Calculated properties

Q: What does r2SCAN+D3(BJ) give for bismuth trisulfide [R-3m]?
A: The atomic volume is 26.1 Å³/atom.
In experiments on Bi2S3 (Pnma), the volume is 25.11 Å³/atom (diffraction).